Computed values

We ran BEEF-vdW on a (110) slab of cadmium fluoride (CdF2) in #136 (thickness t = 10.8 Å) and found that its electron affinity is 5.52 eV. In the lab, CdF2 (fluorite, Fm-3m) shows an electron affinity of 4 eV (single crystal, photoemission yield). When RhHf2 in #227 is calculated with MS-B86bl (remark: doubtful: it includes the strain energy of another functional's geometry), the energy of formation is -0.63 eV per atom. Experimentally, RhHf2 (Fd-3m) has a formation enthalpy of -201 kJ/mol (give or take 0.016). When a (11-20)-oriented AlPt2Ba2 surface in #166 (thickness t = 8.7 Å) is calculated with r2SCAN meta-GGA, the surface energy is 0.63 J/m². When WTiN in #109 is calculated with OFR2, the density of states within about 0.2 eV of the Fermi level is 0.526 states/eV per atom. We ran MACE-MPA-0 (machine-learned potential) on a zirconium substitutional on copper (site 2 of 2) in kesterite-type ZnCu2GeTe4 (1 in every 8 substituted) and found that its substitution energy is -0.18 eV. When a (110)-oriented InTa3 surface in #123 (thickness t = 4.8 Å) is calculated with DFT-LDA (remark: doubtful: it includes the strain energy of another functional's geometry), the surface energy is 2.13 J/m². We ran HSE06 hybrid DFT on a (11-20)-oriented Ti3HfAs2P2 surface in #156 (thickness t = 5.3 Å) and found that its computed band gap is 0.00 eV. When a phosphorus substitutional on sulfur in MoWSSe3 in #25 (1 in every 8 substituted) is calculated with mBEEF, the computed widest gap near the Fermi level is 0.949 eV and the computed gap between filled and empty levels is 0.000 eV.